Simulation summary

Calculations on rhombohedral Mg2STe (R3m, #160) with MACE-MPA-0 (machine-learned potential) yield a bulk elastic modulus of 46 GPa.
With DFT (LDA), we obtain for wurtzite ZnO (P6_3mc, #186) a bulk elastic modulus of 162 GPa. Experimentally, it has a bulk modulus of 142.6 GPa (wurtzite, x-ray diffraction under pressure).
Calculations on GaAlP2 (P-4m2) with GFN1-xTB (tight binding) yield a bulk elastic modulus of 70 GPa.
Calculations on cubic AuSn3 (Pm-3m, #221) with DFT (PBEsol) yield a bulk elastic modulus of 70 GPa.
Calculations on TiNb2Mo3N6 (P3m1) with PET-OMAD-S (machine-learned potential) yield a bulk elastic modulus of 322 GPa.
With SevenNet-l3i5 (machine-learned potential), we obtain for CuIn5Se8 (F-43m) a bulk elastic modulus of 53 GPa.
With DFT (LDA), we obtain for cubic perovskite KPbBr3 (Pm-3m, #221) a bulk elastic modulus of 24 GPa.
Calculations on cubic GeSi7 (P-43m, #215) with DFT (LDA) yield a bulk elastic modulus of 94 GPa.
Calculations on YInGa2N4 (I-4) with PET-OMat-S+D3(BJ) (machine-learned potential) yield a bulk elastic modulus of 140 GPa.
Calculations on rhombohedral In4P3Sb (R3m, #160) with PET-OMAD-S (machine-learned potential) yield a bulk elastic modulus of 56 GPa.
Calculations on Ga2AlInAsBi3 (Cm) with MACE-MPA-0 (machine-learned potential) yield a bulk elastic modulus of 41 GPa.
Calculations on rhombohedral Mg4TeSe3 (R3m, #160) with DFT (PBE) yield a bulk elastic modulus of 41 GPa.
Calculations on tetragonal PdMg (P4/mmm, #123) with PET-OMAD-S (machine-learned potential) yield a bulk elastic modulus of 99 GPa.
Calculations on wurtzite GaSb (P63mc) with MACE-MPA-0+D3(BJ) (machine-learned potential) yield a bulk elastic modulus of 56 GPa. In experiments on GaSb (zincblende, F-43m), the bulk modulus is 56 GPa.
With PET-OMat-S (machine-learned potential), we obtain for rhombohedral Al8P5As2Sb (R3m, #160) a bulk elastic modulus of 72 GPa.
With MACE-MPA-0 (machine-learned potential), we obtain for rhombohedral MgSiO3 (R3c, #161) a bulk elastic modulus of 216 GPa. Experiment gives MgSiO3 (perovskite, Pnma) a bulk modulus of 247 GPa.
Calculations on monoclinic InGaNAs (Cm, #8) with MACE-MPA-0+D3(BJ) (machine-learned potential) yield a bulk elastic modulus of 61 GPa.
Calculations on Si8CGe7 (C2) with GFN1-xTB (tight binding) yield a bulk elastic modulus of 89 GPa.
With EAM (force field), we obtain for orthorhombic FeCoPd (Pmm2, #25) a bulk elastic modulus of 170 GPa.
With PET-OMat-S (machine-learned potential), we obtain for trigonal Zn6SSe4Te (P3m1, #156) a bulk elastic modulus of 54 GPa.
Calculations on hexagonal CaCdMg10 (P6/mmm, #191) with PET-OMAD-S (machine-learned potential) yield a bulk elastic modulus of 30 GPa.
Calculations on cubic RuSi2 (Fm-3m, #225) (on the lattice of CoSi2) with PET-OMAD-S (machine-learned potential) yield a bulk elastic modulus of 376 GPa.
Calculations on NaCl-type HgSe with DFT (LDA) yield a bulk elastic modulus of 81 GPa. Experimentally, HgSe (zincblende, F-43m) has a bulk modulus of 51.7 GPa.
Calculations on In2GaP2As (Cm) with PET-OMat-S (machine-learned potential) yield a bulk elastic modulus of 57 GPa.
With PET-OMAD-S (machine-learned potential), we obtain for tetragonal Sc2InAlN4 (P4/mmm, #123) a bulk elastic modulus of 194 GPa.
With DFT (LDA), we obtain for trigonal SnSi5 (P3m1, #156) a bulk elastic modulus of 83 GPa.
With PET-OMat-S (machine-learned potential), we obtain for rhombohedral ZnFe2HfO6 (R3, #146) a bulk elastic modulus of 170 GPa.
Calculations on ZrSiO4 (Cmmm) with MACE-MPA-0 (machine-learned potential) yield a bulk elastic modulus of 227 GPa. When ZrSiO4 (phase not stated) is measured, the bulk modulus is 228 GPa.
Calculations on InBN2 (P-4m2) with DFT (LDA) yield a bulk elastic modulus of 229 GPa.
Calculations on orthorhombic SnSiO4 (Cmmm, #65) with DFT (PBEsol) yield a bulk elastic modulus of 242 GPa.
Calculations on monoclinic ScInN2 (C2/m, #12) with MACE-MPA-0 (machine-learned potential) yield a bulk elastic modulus of 175 GPa.
With MACE-MPA-0 (machine-learned potential), we obtain for orthorhombic Hf3Zr4In (Pmm2, #25) a bulk elastic modulus of 98 GPa.